Simulation summary

According to r2SCAN meta-GGA, stannite-type CuMn2InSe4 (space group I-42m, no. 121) (-1% uniaxial strain along [110]) has a V/N of 24.6 Å³ per atom.
At the r2SCAN meta-GGA level, the Cu-Al compound Cu4Al (space group P2_13, no. 198) shows a V/N of 12.2 Å³ per atom.
According to HSE06 hybrid DFT, the Pd-Co-Ni-In compound Pd4CoNiIn6 (space group I4/mmm, no. 139) has a V/N of 17.0 Å³ per atom.
According to HSE06 hybrid DFT, the Ta-V-Cr compound Ta5VCr2 (space group I4/mmm, no. 139) (+1.5% biaxial strain in the (110) plane) has a V/N of 16.1 Å³ per atom.
According to r2SCAN meta-GGA, InGeSb (space group P6_3mc, no. 186) has a V/N of 26.5 Å³ per atom.
At the HSE06 hybrid DFT level, ordered Mg0.5Cd0.5Te (space group Cm, no. 8) shows a V/N of 34.5 Å³ per atom.
According to DFT-LDA, the scandium carbide ScC2 (space group C2/m, no. 12) has a V/N of 10.5 Å³ per atom.
At the HSE06 hybrid DFT level, the strontium scandium oxide Sr2Sc2O5 (space group P4/mmm, no. 123) (-0.75% biaxial strain in the (100) plane) shows a V/N of 14.3 Å³ per atom.
According to r2SCAN meta-GGA, the rhodium aluminum silicide Rh2Al2Si (space group P-3m1, no. 164) has a V/N of 14.8 Å³ per atom.
At the PET-OMAD-S+D3(BJ) (machine-learned potential) level, In4Al3NAs6 (space group R3m, no. 160) (+4.5% biaxial strain in the (0001) plane) shows a V/N of 24.7 Å³ per atom.
According to SOGGA, the La-Zn-Al compound La2Zn5Al3 (space group P-4m2, no. 115) has a V/N of 19.2 Å³ per atom.
At the GGA-PBEsol level, Ti7Te (space group Fm-3m) shows a V/N of 16.8 Å³ per atom.
According to GGA-PBEsol, the strontium niobium nitride Sr2NbN3 (space group C2/c, no. 15) (+2% biaxial strain in the (001) plane) has a V/N of 17.8 Å³ per atom.
According to GGA-PBEsol, the Cd-Pd-Zn compound CdPd5Zn2 (space group I4/mmm, no. 139) has a V/N of 14.8 Å³ per atom.
According to HSE06 hybrid DFT, Ti3SnN (space group Cmcm) has a V/N of 14.7 Å³ per atom.
At the PET-OMat-S (machine-learned potential) level, the Pd-Cu-Zn compound Pd6Cu2Zn (space group Fmmm, no. 69) shows a V/N of 14.4 Å³ per atom.
At the GGA-PBEsol level, the gadolinium yttrium aluminum oxide GdY3Al4O12 (space group Pm, no. 6) shows a V/N of 10.2 Å³ per atom.
At the MEAM (force field) level, the Mn-Co-Ni compound MnCo3Ni12 (space group P4/mmm, no. 123) shows a V/N of 11.1 Å³ per atom.
According to GGA-PBEsol, SrLaPSe (space group R3m) has a V/N of 28.4 Å³ per atom.
According to r2SCAN meta-GGA, the zirconium indium germanide Zr2InGe (space group P4/mmm, no. 123) has a V/N of 20.3 Å³ per atom.
At the SevenNet-l3i5 (machine-learned potential) level, In3Ga4P4As3 (space group R3m, no. 160) shows a V/N of 24.5 Å³ per atom.
At the r2SCAN meta-GGA level, the Fe-Al compound Fe5Al (space group C2/m, no. 12) (no spin) shows a V/N of 10.5 Å³ per atom.
According to GGA-PBEsol, hcp cadmium metal (remark: doubtful: it relaxed to a cell whose proportions differ from the given one's by over 8%) has a V/N of 20.8 Å³ per atom. In experiments on Cd (P63/mmc), the volume is 21.59 Å³/atom (diffraction).
According to rVV10, the rubidium tantalum hydride RbTaH6 (space group Cmme, no. 67) (at 2.5 GPa) has a V/N of 11.1 Å³ per atom.
At the rigid-ion Morse (force field) level, the lithium zinc oxide Li10Zn4O9 (space group P4_2/nmc, no. 137) shows a V/N of 9.6 Å³ per atom.
According to MACE-MPA-0 (machine-learned potential), BiNi2GaO6 (space group R3) (-2.4% biaxial strain in the (11-20) plane) has a V/N of 10.9 Å³ per atom.
According to HSE06 hybrid DFT, CaLaPTe (space group R3m, no. 160) has a V/N of 29.9 Å³ per atom.
According to r²SCAN+D3(BJ), C12H12N2Te2 (space group P-1) (at 2 GPa) has a V/N of 10.0 Å³ per atom. Measurements on C12H12N2Te2 (P-1) at ambient pressure find a volume of 11.63 Å³/atom (93 K, diffraction).
According to HSEsol, ScSH (space group P-6m2, no. 187) has a V/N of 12.0 Å³ per atom.
According to SevenNet-0 (machine-learned potential), the iron nickel manganese oxide FeNiMn2O6 (space group R3, no. 146) (remark: not the ground state) has a V/N of 10.2 Å³ per atom.
According to HSE06 hybrid DFT, ordered AgCdIn0.5Ga0.5 (space group Pm, no. 6) (remark: doubtful: it relaxed to a cell whose proportions differ from the given one's by over 8%) has a V/N of 20.4 Å³ per atom.
At the CHGNet 0.3.0 (machine-learned potential) level, wolfram (W) (space group I4/mmm, no. 139) (remark: doubtful: it relaxed to a cell whose proportions differ from the given one's by over 8%) shows a V/N of 16.4 Å³ per atom. Experiment gives W (Im-3m) a volume of 15.85 Å³/atom (diffraction).